DFT (LDA) predicts that FeAlO3 (R32) (at 4 GPa) has a net magnetic moment μ of 0.00 Bohr magnetons per atom. Measurements on FeAlO3 (orthorhombic, Pna21) at ambient pressure find a saturation moment per atom of 0.08 μB (powder, approximate, spontaneous magnetization per Fe).

DFT-PBE predicts that Nb$_{2}$NiC$_{2}$ (P4/mbm) has a net magnetic moment μ of 0.00 Bohr magnetons per atom.

optB88-vdW predicts that Zn2NiO3 (P-3m1) has a net magnetic moment μ of 0.00 Bohr magnetons per atom.

DFT-PBE predicts that Co$_{2}$PdPtCu$_{4}$ (P4mm) has a net magnetic moment μ of 0.48 Bohr magnetons per atom.

DFT-r2SCAN gives PdFe (C2/m) a net magnetic moment μ of 1.68 Bohr magnetons per atom. Measurements on Fe0.5Pd0.5 (alloy, Fm-3m) find a saturation moment per atom of 1.604 μB.

PBE+U gives Mg$_{2}$BiVO$_{6}$ (Cmcm) a net magnetic moment μ of 0.00 Bohr magnetons per atom.

PBE+D3(BJ) gives VSn3S6Se2 (P2/m) (+1.6% biaxial strain in the (001) plane, other dimensions held) a net magnetic moment μ of 0.06 Bohr magnetons per atom.

DFT-PBE gives Cr$_{8}$Mn$_{15}$B$_{6}$ (Fm$\bar{3}$m) a net magnetic moment μ of 0.06 Bohr magnetons per atom.

DFT (LDA) predicts that VNb2TaO8 (Cmm2) has a net magnetic moment μ of 0.24 Bohr magnetons per atom.

DFT-r2SCAN gives O3-Na$_{3}$SbNi$_{2}$O$_{6}$ a net magnetic moment μ of 0.33 Bohr magnetons per atom.

PBE+rVV10L+U predicts that CdMnTe$_{2}$ (Cmmm) ((100) plane strained biaxially by -1%) has a net magnetic moment μ of 0.00 Bohr magnetons per atom.

DFT-PBE gives CrCdSTe (P3m1) a net magnetic moment μ of 0.86 Bohr magnetons per atom.

RPBE gives Mn$_{2}$SSe (C222) (+1.12% [001]/[100] shear strain) a net magnetic moment μ of 0.00 Bohr magnetons per atom.

DFT-PBEsol gives Co$_{4}$Al$_{3}$Si (R3) a net magnetic moment μ of 0.00 Bohr magnetons per atom.

WC gives Fe2GaO4 (Imma) (+1% biaxial strain in the (100) plane) a net magnetic moment μ of 0.07 Bohr magnetons per atom. As measured, unstrained Fe2GaO4 (spinel, Fd-3m) has a saturation moment per atom of 0.679 μB (quenched).

DFT-r2SCAN predicts that CsRbCrF6 (Cmcm) has a net magnetic moment μ of 0.22 Bohr magnetons per atom.